compound; symmetry; case; functional; remark; result; experiment
Ti₂W₂Co₂NiPt; Cmmm; biaxial ε∥ = -1%, (001) plane; GGA-PBEsol; -; atomic volume 13.1 A^3/atom; -
Hf₂SnO; Cc; -; HSE; -; atomic volume 18.2 A^3/atom; -
C2H2Cl4; P21/c; -; HSE06+D3; -; theoretical lowest direct bandgap 7.021 eV; -
In₄BNP₄; R3m; -; HSE; doubtful: it includes the strain energy of another functional's geometry; heat of formation 0.06 eV per atom; -
AgZnNbO4; I-4; -1.5% biaxial strain in the (001) plane; r²SCAN; -; "ΔE vs. the undeformed cell 0.866 meV per atom; half-trace of the in-plane stress tensor (compression negative) -0.473 GPa"; -
MgCdZnSe₃; P6₃mc; at p = 1.5 GPa; GGA-PBEsol; -; theoretical lowest direct bandgap 1.081 eV; -
GeSi₅; P2/c; biaxial ε∥ = +2%, (001) plane; GFN1-xTB (tight binding); -; theoretical band-gap energy 0.26 eV; -
D022 NbAl3; I4/mmm; -; PET-OMAD-S (machine-learned potential); -; atomic volume 15.7 A^3/atom; -
HgN4H8Cl2; C2/m; on the lattice of ZnN4H8Cl2; HSE; -; "strong optical absorption onset E_onset at 10 μm⁻¹ 6.049 eV; reflectance R at λ = 589 nm 7.852 %; refractive index at 589 nm 1.779; extinction coefficient κ (λ = 589 nm) 0.000; refractive index at 193 nm 2.232; extinction coefficient κ (λ = 193 nm) 0.340"; -
N-Nb2O5; C2/m; -; HSE; -; atomic volume 14.0 A^3/atom; Nb2O5 (C2/c): volume 11.91 Å³/atom (diffraction)
HfAu₄Zn; F4̄3m; -; GGA-PBEsol; -; "theoretical density 15.77 g/cm3; mean NN distance 2.831 Å; a-axis lattice constant 7.574 Å; average distance from the Au site to its 6 nearest neighbors 2.678 Å"; -
TaHf2SSe5; Cm; -; MACE-MPA-0 (machine-learned potential); doubtful: it includes the strain energy of another functional's geometry; heat of formation -1.19 eV per atom; -
SrCF; C2/m; -; GGA-PBEsol; -; heat of formation -1.92 eV per atom; -
TiV₃C₃; R3m; -; PET-MAD-S 1.6 (machine-learned potential); -; "GH 102.0 GPa; E_VRH 262.4 GPa; elastic stiffness constant C11 424.5 GPa; elastic stiffness constant C12 104.6 GPa; elastic stiffness constant C13 103.5 GPa; elastic stiffness constant C33 375.8 GPa"; -
InSbSSe2; P3m1; -0.5% uniaxial strain along [11-20]; M05-2X; -; "strong optical absorption onset E_onset at 10 μm⁻¹ 3.653 eV; reflectance R at λ = 589 nm 27.18 %; refractive index at 589 nm 3.178; extinction coefficient κ (λ = 589 nm) 0.000; refractive index at 193 nm 2.283; extinction coefficient κ (λ = 193 nm) 3.445"; -
CoPd3; Pmmn; spins parallel; AM05; -; "N(E) within ~0.4 eV of EF 1.308 states/eV per atom; spin polarisation near the Fermi level -62.88 %; largest local magnetic moment (spin contribution) 2.173 μ_B"; CoPd3 (phase not stated): ordered moment 2 μB (for Co, neutron diffraction)
Y3Sb2Bi; P-3m1; -; PET-OMat-S (machine-learned potential); -; "elastic stiffness constant C44 43.69 GPa; Hill-averaged Poisson ratio 0.273; longitudinal wave velocity of the polycrystalline aggregate 3.790 km s⁻¹; transverse acoustic velocity vT in polycrystalline form 2.117 km s⁻¹; Debye temperature ΘD from the average sound velocity 224.5 K"; -
Y₈CoAg₂; C2/m; -; GGA-PBEsol; -; N(E) within ~0.4 eV of EF 0.981 states/eV per atom; -
Y₃FeIn₅; P6̄2m; -; r²SCAN; "not the ground state; doubtful: the run may have ended in a false, metastable or unconverged electronic or spin state"; magnetic moment per atom 0.23 μB per atom; -
C₁₂H₈AgN₅O₃; C2; at p = 1.5 GPa; rVV10; -; hole conductivity effective mass (directional harmonic mean) 3.642 m_e; -
SrMn₃O₄; P4/mmm; -; PBEsol+DMFT; -; "largest local d moment surviving at long times in the paramagnet 4.749 μ_B; highest instantaneous on-site magnetic moment of the d electrons 4.774 μ_B"; -
hafnium oxysulfide; P2₁3; -1.5% axial strain in the [001] direction; GGA-PBEsol; -; static dielectric constant κ 16.1; -
titanium(IV) telluride; C2/m; -; rev-vdW-DF2; -; "theoretical density 6.328 g/cm3; mean NN distance 2.767 Å; a-axis lattice constant 6.503 Å; b lattice parameter 3.757 Å; c-axis length 6.510 Å; β (conventional cell) 90.03 degrees"; TiTe2 (P-3m1): density 6.24 g/cm³
Ti₃Co₃RuAl; C222₁; -; GGA-PBEsol; -; magnetic moment per atom 0.21 μB per atom; -
Cr₄SnS₈; F4̄3m; collinear uudd ordering; PBEsol+SOC; -; magnetic moment per atom 0.00 μB per atom; -
K₄Co₇O₁₆; P2₁; -; r2SCAN+rVV10; -; magnetic moment per atom 0.41 μB per atom; -
Li₂ZnSiS₂Te₂; C2; -; rSCAN; -; theoretical band-gap energy 2.14 eV; -
Cu₂HfP₂; P3̄m1; biaxial ε∥ = -1%, (0001) plane; GGA-PBEsol; -; frequency of the lowest Γ-point optical mode (negative values denote imaginary frequencies) 120.0 cm-1; -
MnTiF6; Fm-3m; -1% biaxial strain in the (111) plane; HSE; -; theoretical band-gap energy 3.55 eV; -
ordered WS₀.₇₅Se₁.₂₅; Pm; under biaxial strain of +1.6% in the (001) plane, other dimensions fixed; PET-MAD-S 1.6+D3(BJ) (machine-learned potential); -; "ΔE vs. the undeformed cell 8.278 meV per atom; half-trace of the in-plane stress tensor (compression negative) 4.094 GPa"; -
HfVO₄; C2/m; biaxial ε∥ = +2.4%, (001) plane; GGA-PBEsol; doubtful: the gap is so narrow that the bands may be inverted; hole conductivity effective mass (directional harmonic mean) 3.642 m_e; -
BaWPO₆; P312; -; SCAN; -; N(E) within ~0.2 eV of EF 0.329 states/eV per atom; -